First-principles data

When cubic perovskite CaNbO₃ (Pm3̄m) is calculated with PBEsol, the electronic density of states near the Fermi level (within about 0.2 eV) is 0.240 states/eV per atom. When Pb₅Ge₁₁ (P3m1) is calculated with LDA, the bulk modulus K is 54 GPa. When ordered InSe₀.₇₅S₀.₂₅ (P3m1) is calculated with rVV10 (remark: doubtful: it includes the strain energy of another functional's geometry), the enthalpy of formation is -0.50 eV atom⁻¹. We ran SCAN on B1 ZrN (remark: doubtful: it includes the strain energy of another functional's geometry) and found that its enthalpy of formation is -2.00 eV atom⁻¹. Experimentally, ZrN (Fm-3m) has a formation enthalpy of -1.89 eV/atom (298 K). When VMnB₄ (Pmmm) is calculated with PBE, the distance from manganese to the furthest atom in its first coordination sphere is 2.287 Å. When ordered BaZr₀.₅Ti₀.₅O₃ (P4/mmm) (+2% uniaxial strain along [001]) is calculated with r2SCAN, the computed min. direct gap is 2.703 eV. We ran r2SCAN on CuGaSiO₄ (Cc) (-1% biaxial strain in the (001) plane) and found that its mean atomic volume is 11.1 Å³/atom. When MoFeNi₂ (P4/mmm) is calculated with PBEsol (remark: doubtful: the run may have ended in a false, metastable or unconverged electronic or spin state), the magnetization M is 0.00 μB per atom. We ran PBE+U on trirutile Cr₂WO₆ (P4₂/mnm) and found that its largest local spin magnetic moment μ_spin is 2.940 Bohr magnetons. In the lab, Cr2WO6 (P42/mnm) shows an ordered moment of 2.14 μB (for Cr, 4.2 K). When Al3Fe (Pm-3m) (-3.6% biaxial strain in the (110) plane) is calculated with MEAM (force field), the elastic strain energy is 18.03 meV atom⁻¹ and the mean biaxial stress (tension positive) is -5.393 GPa. When Ba2HfPbO6 (P4/mmm) (+3% biaxial strain in the (001) plane, other dimensions held) is calculated with PET-MAD-S 1.6+D3(BJ) (machine-learned potential) (remark: without LO-TO splitting), the highest-frequency Γ mode without LO–TO splitting is 706 1/cm. We ran optB88-vdW on Ta₂CN (P6̄m2) (remark: doubtful: it includes the strain energy of another functional's geometry) and found that its relative energy vs. the Imm2 ordering with 62% heteroatomic pairs is -6.337 meV atom⁻¹. When MnFePtNi (Pmmm) is calculated with WC, the magnetization M is 1.76 μB per atom. When Ag₂PdPbO₄ (I4̄m2) (at 1.5 GPa) is calculated with PBEsol, the electronic density of states near the Fermi level (within about 0.2 eV) is 0.439 states/eV per atom. When a two-dimensional crystal of ordered W₀.₅Mo₀.₅S₂ (-0.5% biaxial strain in its plane) is calculated with r2SCAN, the conduction band minimum below the vacuum level is 4.11 eV. We ran r2SCAN on Au₂VCS (P6̄m2) (on the lattice of Tl2VCS) and found that its electronic density of states near the Fermi level (within about 0.2 eV) is 0.889 states/eV per atom. When cristobalite-like GeSe2 (I-42d) (-0.8% uniaxial strain along [100]) is calculated with r2SCAN, the computed min. direct gap is 2.094 eV. When unstrained GeSe2 (P21/c) is measured, the band gap is 2.5 eV (crystalline). When ordered Mg₀.₅Zn₀.₅Se (P3m1) is calculated with PBE+D3(BJ), the enthalpy of formation is -0.93 eV atom⁻¹. We ran PBE on a sheet of TaWTe4 (+3% biaxial strain in its plane) and found that its vacuum work function is 4.92 eV. We ran PET-MAD-S 1.6 (machine-learned potential) on ordered Cd₀.₅Zn₀.₅S (P4̄m2) and found that its minimum optical phonon frequency ω_min at the Γ point (imaginary modes negative) is 68.94 1/cm. We ran r2SCAN on AgIn (Pm) (-1.6% biaxial strain in the (001) plane) and found that its electronic density of states near the Fermi level (within about 0.2 eV) is 0.276 states/eV per atom, its elastic strain energy is 3.472 meV atom⁻¹ and its mean biaxial stress (tension positive) is -1.684 GPa. We ran LDA on W₃VS₈ (Pmm2) (remark: doubtful: it includes the strain energy of another functional's geometry) and found that its enthalpy of formation is -1.02 eV atom⁻¹. When Ti8Al4CN3 (P-3m1) (+2% biaxial strain in the (0001) plane) is calculated with r2SCAN, the electronic density of states near the Fermi level (within about 0.4 eV) is 0.434 states/eV per atom, the elastic strain energy is 10.40 meV atom⁻¹ and the mean biaxial stress (tension positive) is 6.331 GPa. When Mo₄RuCo (R3̄m) is calculated with PET-OMat-S (machine-learned potential) (remark: without LO-TO splitting), the highest-frequency Γ mode without LO–TO splitting is 231 1/cm. We ran rSCAN on Cu3TaTe4 (P-43m) and found that its mh* (harmonic average over directions) is 0.430 mₑ. When Pt₂Si₃ (P6₃/mmc) (+2.4% biaxial strain in the (0001) plane) is calculated with PET-MAD-S 1.6 (machine-learned potential), the elastic strain energy is 14.21 meV atom⁻¹ and the mean biaxial stress (tension positive) is 5.767 GPa. We ran PET-OMat-S (machine-learned potential) on HfZrCN (P3m1) and found that its enthalpy of formation is -1.27 eV atom⁻¹. We ran PBE on In3Ag5O4 (C2/m) and found that its average distance from the Ag site to its 2 nearest neighbors is 2.092 Å. We ran PBEsol on NiCuAl₂ (P4/mmm) (+2.4% biaxial strain in the (001) plane) and found that its lattice parameter a is 2.962 Å, its lattice constant c is 5.658 Å, its ρ_calc is 5.895 g/cm3, its mean NN distance is 2.512 Å, its minimum first-shell coordination distance d_min of Cu is 2.559 Å and its distance from copper to the furthest atom in its first coordination sphere is 2.559 Å. When ZnIn2Se4 (Ama2) is calculated with r2SCAN, the CBM effective mass is 0.14 mₑ. When LiAlFe₄Se₈ (F4̄3m) is calculated with SevenNet-l3i5 (machine-learned potential), the mean atomic volume is 19.4 Å³/atom. When rock-salt NaCl is calculated with LDA, the mean atomic volume is 20.4 Å³/atom. As measured, it has a volume of 21.99 Å³/atom (293 K, diffraction).